r²SCAN gives Cd2GeSe4 [Fmm2, #42] a theoretical VBM–CBM gap of 1.8 eV.

MS-PBEl predicts that AgGaTe2 [I-42d] (+1.5% biaxial strain in the (001) plane) has a theoretical VBM–CBM gap of 0.4 eV. Experiment gives unstrained AgGaTe2 (chalcopyrite, I-42d) a band gap of 1.32 eV (direct).

HSE06+D3(BJ) gives Al3B3N4As2 [Amm2] a theoretical VBM–CBM gap of 0.0 eV.

HSE06 gives Rb4F3Br [Pmmm, #47] (at the lattice parameters of Cs4F3Br) a theoretical VBM–CBM gap of 5.3 eV.

vdW-DF-cx gives SrPtCuGe2 [I-4m2, #119] a theoretical VBM–CBM gap of 0.0 eV.

r²SCAN predicts that Cs2MgGe [Cmcm] has a theoretical VBM–CBM gap of 0.4 eV.

rVV10 predicts that C6H11I3N2O [P2_1/c, #14] has a theoretical VBM–CBM gap of 2.1 eV.

HSE06 gives X2-Y2SiO5 (ε_biax = +1.5% in the (010) plane, all other strains zero) a theoretical VBM–CBM gap of 6.4 eV. When unstrained Y2SiO5 (C2/c) is measured, the optical gap is 6.69 eV (8 K).

GW (G₀W₀@r2SCAN) predicts that MgCd2Zn3Te6 [Cm, #8] (ε_biax = -2.25% in the (010) plane, all other strains zero) has a theoretical VBM–CBM gap of 2.2 eV.

SOGGA gives EuMg2La [Fm-3m] a theoretical VBM–CBM gap of 0.0 eV.

AM05 predicts that Mg2ScPd9 [R-3m, #166] has a theoretical VBM–CBM gap of 0.0 eV.

vdW-DF2 predicts that ordered Ta0.5Nb0.5Mo6 [R-3, #148] ((0001) biaxial strain, ε = +1.5%) has a theoretical VBM–CBM gap of 0.0 eV.

HISS predicts that WMn2InB4 [Pmmm, #47] has a theoretical VBM–CBM gap of 0.0 eV.

WC predicts that hexagonal La2O3 [P-3m1, #164] has a theoretical VBM–CBM gap of 3.8 eV. As measured, it has a band gap of 5.4 eV (single crystal, optical absorption edge).

HSE06 gives CaYAg2Sn2 [P-3m1, #164] a theoretical VBM–CBM gap of 0.0 eV.

CAM-B3LYP gives Ga2Al4As3Sb3 [P3m1, #156] a theoretical VBM–CBM gap of 3.0 eV.

optB88-vdW gives TaW2Ti4Mo2 [C2/m, #12] a theoretical VBM–CBM gap of 0.0 eV.

HSE06 gives MgCd2Hg2S5 [R3m] a theoretical VBM–CBM gap of 1.4 eV.

r²SCAN gives Co5Ag3 [P3m1] (no spin) a theoretical VBM–CBM gap of 0.0 eV.

HSE06+D3(BJ) gives C6H8N2O2 [P2_1/c, #14] (at a pressure of 3 GPa) a theoretical VBM–CBM gap of 3.0 eV.

LDA gives U3Fe2NiAl3 [P-62m, #189] a theoretical VBM–CBM gap of 0.0 eV.

HSE06 gives B19 MoPt (ε_biax = +3% in the (001) plane, all other strains zero) a theoretical VBM–CBM gap of 0.0 eV.

LDA predicts that Co7Sn [Fm-3m] has a theoretical VBM–CBM gap of 0.0 eV.

MS1 gives Ti3Cr2C2N3 [I4mm] (on the lattice of Zr3Cr2C2N3) a theoretical VBM–CBM gap of 0.0 eV.